Compound & Symmetry & Case & Theory & Atomic volume [Å³ per atom] & expt. \\
\hline
CuPt-type InGaP₂ & - & - & PBEsol & 22.7 & - \\
YLuV₂O₈ & I4̄m2, no. 119 & +2% isotropic strain within the (001) plane & PBE & 13.5 & - \\
BaCaOSe & P4/mmm & at 1.5 GPa & PBE & 24.8 & - \\
Hf2Au & I4/mmm & -1.5% uniaxial strain along [100] & revTPSS & 19.7 & unstrained Hf2Au (I4/mmm): volume 20.19 Å³/atom (diffraction) \\